Computed values

PW91 gives KPb2SbF2 [P-6m2] (at 2 GPa) a theoretical band-gap energy of 0.0 eV.
LDA gives Ge2Ga2S5 [P-3m1] a formation enthalpy of -0.5 eV atom⁻¹.
r2SCAN gives Cs2SnI6 [Fm-3m] (biaxially strained by -1% in the (001) plane) (remark: without LO-TO splitting) an ω_max(Γ) of 160 cm-1.
r2SCAN gives AlCNi3 [Pm-3m] (remark: without LO-TO splitting) an ω_max(Γ) of 659 cm-1.
SevenNet-l3i5 (machine-learned potential) gives Ti3Ni5 [Im-3m] a lowest Γ-point phonon frequency excluding acoustic modes (imaginary reported as negative) of -108.6 cm-1.
PBE+D3 predicts that layered hexagonal AlN has an εs of 26. Experiment gives AlN (P63mc) a static permittivity of 9 (approximate).
PBE predicts that monoclinic Nb6C5 has a DOS within ~0.4 eV of EF of 0.353 states/eV per atom.
PBEsol gives AlPO4 [I-4] ([110] axis strained uniaxially by +2.4%) a lowest Γ-point phonon frequency excluding acoustic modes (imaginary reported as negative) of 102.6 cm-1.
PBEsol predicts that AgCuPdSn [F-43m] has a mass per unit volume of 10.36 g/cc, a mean nearest-neighbour (NN) spacing of 2.743 Å, a cell parameter a of 6.335 Å and an average nearest-neighbor distance at the 8-coordinate Pd site of 2.743 Å.
PBE+D3(BJ) predicts that WNbSSe3 [P3m1] has a formation enthalpy of -0.8 eV atom⁻¹.
PBEsol predicts that NiCuSn2 [P3m1] has a DOS within ~0.4 eV of EF of 0.408 states/eV per atom.
PET-OMat-S (machine-learned potential) predicts that Ba2Ge2Se3Te3 [Cm] has a volume per atom of 35 Å3/atom.
PBEsol gives Ba2Zr6BCl17 [I4/m] (biaxially strained by +2.4% in the (110) plane) a c of 10.08 Å, a mass per unit volume of 3.578 g/cc, a mean nearest-neighbour (NN) spacing of 2.537 Å, a shortest Zr–neighbor distance in the first coordination shell of 2.281 Å, a longest center-to-vertex distance in the Zr coordination polyhedron of 2.715 Å and a strain perpendicular to the (110) plane of -1.517 %. In experiments on unstrained Ba2Zr6BCl17 (I4/m), a = 11.473, c = 9.881 Å (diffraction).
PBE+D3(BJ) gives InGaSeTe [R3m] (biaxially strained by -1% in the (0001) plane) a theoretical band-gap energy of 0.0 eV.
CHGNet 0.3.0 (machine-learned potential) gives Co2Si-type Ni2Ge (biaxially strained by -0.75% in the (010) plane) a volume per atom of 12 Å3/atom.
PBEsol gives L10 FePt [P4/mmm] a volume per atom of 13 Å3/atom. When it is measured, the volume is 13.70 Å³/atom (diffraction).